Crystal; Symmetry; System; Theory; Remark; Result; experiment
K-Bi-Pb compound KBiPb; Imma; -; PET-OMat-S (machine-learned potential); -; "shear modulus (Hill average) 4.77 GPa; Young's modulus (Hill average) 13.40 GPa; highest zone-centre vibration of the computed cell 102.4 cm⁻¹; Poisson's ratio (Hill average) 0.405; longitudinal speed of sound in a polycrystal 2.094 km/s; transverse speed of sound in a polycrystal 0.836 km/s"; -
InSbSe₃; -; neutral Se vacancy (next to 3 Sb) in a sheet, 35-atom simulation cell, with respect to the elemental phases; DFT (r2SCAN); -; defect formation energy 1.57 eV; -
L10 NiPt; -; (110) surface plane, film 11.5 angstroms in thickness; DFT (PBE); -; "mean distance to the nearest neighbour 2.607 Å; distance between the film's outermost nuclei 9.566 Å; shortest distance between two atoms 2.575 Å"; -
B1 SrS; -; (001) surface plane, film 9.0 angstroms in thickness; DFT (r2SCAN); -; electron affinity 1.78 eV; -
Hf₂NbN₃ (hafnium niobium nitride); Immm; (001) surface plane, film 4.7 angstroms in thickness; DFT (PBEsol); -; "mean distance to the nearest neighbour 2.167 Å; distance between the film's outermost nuclei 2.993 Å; shortest distance between two atoms 2.161 Å"; -
face-centered cubic Pd; -; -; DFT (PBEsol); -; "lattice constant a 3.873 Å; density 12.17 g/cm³; mean distance to the nearest neighbour 2.738 Å; shortest distance between two atoms 2.738 Å"; a = 3.89 Å (fcc), density = 12.02 g/cm³ (wrought metal)
Hf-Zr-Sn compound Hf₃Zr₄Sn; Pmm2; neutral Zr-on-Hf antisite (site 3 of 3), calculated in a cell of 32 atoms; WC; -; density of states within about 0.4 eV of the Fermi level 1.054 states/eV per atom; -
Ge₃N₄; P31c; neutral Ge vacancy (site 1 of 2), calculated in a cell of 28 atoms; DFT (PBEsol); -; "mean outward shift of the defect site's first shell of neighbours 0.029 Å; largest shift of a host atom 0.315 Å"; -
tungstenite (WS₂); P6₃/mmc; sheet, 3 ML; rev-vdW-DF2; -; cleavage energy 0.39 J/m²; -
Ba-Zn-Sn compound BaZn₂Sn₂; -; (100) film, roughly 7 Å in thickness, outermost Ba sites occupied by Rb; WC; -; calculated band gap 0.00 eV; -
Ga₂AlAs₂Sb; Cm; (010) surface plane, film 4.2 angstroms in thickness; DFT (PBE); -; calculated band gap 1.48 eV; -
In₃PAsSb; Cm; -; DFT (r2SCAN); -; energy of formation -0.31 eV per atom; -
Mo₃B₂ (molybdenum boride); P4/mbm; -; MACE-MPA-0 (machine-learned potential); -; energy of formation -0.38 eV per atom; -
InGe₂NbO₈; I-4m2; -; SevenNet-l3i5+D3(BJ) (machine-learned potential); -; "elastic constant C44 56.56 GPa; highest zone-centre vibration of the computed cell 869.2 cm⁻¹; Poisson's ratio (Hill average) 0.339; longitudinal speed of sound in a polycrystal 7.063 km/s; transverse speed of sound in a polycrystal 3.486 km/s; elastic Debye temperature 512.9 K"; -
hcp Os; -; -; LAK; doubtful; density of states within about 0.4 eV of the Fermi level 0.516 states/eV per atom; -
B₄N₃As; Pmm2; -; DFT (r2SCAN); -; density of states within about 0.4 eV of the Fermi level 0.016 states/eV per atom; -
As₂Te₃; C2/m; -; CHGNet 0.3.0+D3(BJ) (machine-learned potential); -; volume 26.7 Å³ per atom; volume = 28.47 Å³/atom (diffraction)
ZrTaIr₂Si₂ (zirconium tantalum iridium silicide); Pmn2₁; -; PET-OMat-S (machine-learned potential); -; volume 15.5 Å³ per atom; -
CGeSi₄; Imm2; (100) surface plane, film 3.6 angstroms in thickness; DFT (PBE); -; electron affinity 4.06 eV; -
Al₂PAs; R3m; (11-20) surface plane, film 11.8 angstroms in thickness; DFT (PBEsol); -; electron affinity 4.51 eV; -
Au; -; (111) film, about 12 Å thick, with Ni for the outermost Au; DFT (PBEsol); -; "mean distance to the nearest neighbour 2.664 Å; distance from a replaced site to the nearest atom of the rest of the film 2.605 Å"; -
Ba-Al compound BaAl₄; I4/mmm; neutral Al vacancy (4-fold site), 25-atom simulation cell, +1.5% equibiaxial strain parallel to (001); revPBE+D3(BJ); -; density of states within about 0.4 eV of the Fermi level 0.323 states/eV per atom; -
LuAuGe; P63mc; -; DFT (PBE); -; volume 20.4 Å³ per atom; volume = 19.68 Å³/atom (diffraction)
InFeO₃ (indium iron oxide); P6₃/mmc; -; DFT (PBEsol); -; largest spin moment on one atom 2.448 μB; -